* Li2ScTl (Fm-3m, no. 225): r2SCAN meta-GGA V/N 17.8 Å³ per atom
* La4Ge3 (I-43d, no. 220): r2SCAN meta-GGA V/N 29.6 Å³ per atom
* PbCr2Se4 (P2/m, no. 10): r2SCAN meta-GGA V/N 24.2 Å³ per atom
* CsSc(SO4)2 (P-3): r2SCAN+rVV10 V/N 15.8 Å³ per atom
* SiSe2 (I-42d, no. 122): r2SCAN+rVV10 V/N 25.6 Å³ per atom; vs experiment: SiSe2 (Ibam): volume 28.28 Å³/atom (diffraction)
* NaZnSiO3(OH) (P212121, no. 19): r2SCAN meta-GGA V/N 11.5 Å³ per atom
* Ba2MgP2 (Ibam, no. 72): r2SCAN meta-GGA V/N 30.1 Å³ per atom
* HfTc2Al (Fm-3m, no. 225): DFT (PBEsol) V/N 15.3 Å³ per atom
* KReO4(CO2) (C2, no. 5): r2SCAN meta-GGA V/N 21.2 Å³ per atom
* Ca5Sb2O2 (I4/mmm, no. 139): HSE06 hybrid DFT V/N 23.9 Å³ per atom
* CaIn2Bi (P4/mmm): r2SCAN+rVV10 V/N 27.4 Å³ per atom
* LaBrCl (P4/nmm, no. 129): r2SCAN+rVV10 V/N 26.8 Å³ per atom